Formula & Symmetry & Case & Theory & Remark & Result & observed \\
\hline
intermetallic Ti7Cr6 & R-3m, no. 166 & - & r2SCAN & - & calculated bandgap energy 0.00 eV & - \\
Mo6MnFeAl4C4 & Cm, no. 8 & uniaxially strained by +2.4% along [010] & HSE06 & - & DOS near E_F (about ±0.4 eV) 0.330 states/eV per atom; spin polarization P close to the Fermi level -9.38 %; largest single-site spin moment (m_max) 2.630 μB & - \\
cesium indium sulfide (CsInS2) & R-3m, no. 166 & - & MACE-MPA-0 (machine-learned potential) & - & formation energy -0.85 eV atom⁻¹ & - \\
iron nickel boride (FeNi2B) & Pnma, no. 62 & +1% equibiaxial strain in (001) & r2SCAN & - & net spin moment 0.79 μ_B/atom & - \\
CS2 & Cmce & -2.4% biaxial strain in the (001) plane & LDA & doubtful: it relaxed to a cell whose proportions differ from the given one's by over 8% & strong optical absorption onset E_onset at 10 μm⁻¹ 2.575 eV; reflectance (589 nm) 27.13 %; refractive index at 589 nm 3.174; imaginary refractive index (589 nm) 0.000; refractive index at 193 nm 1.744; imaginary refractive index (193 nm) 0.245 & - \\
lanthanum nickel cobalt silicide (La2Ni4CoSi3) & P-4m2, no. 115 & strained +5.4% in shear between [100] and [001] & MS1 & - & calculated bandgap energy 0.00 eV & - \\
3R-copper gallium oxide & - & uniaxially strained by -0.75% along [11-20] & HSE06 & - & calculated bandgap energy 2.43 eV & unstrained CuGaO2 (R-3m): band gap 2.55 eV (powder, optical absorption) \\
nickel cobalt silicide (Ni2CoSi) & F-43m, no. 216 & - & HSEsol & - & calculated bandgap energy 0.00 eV & - \\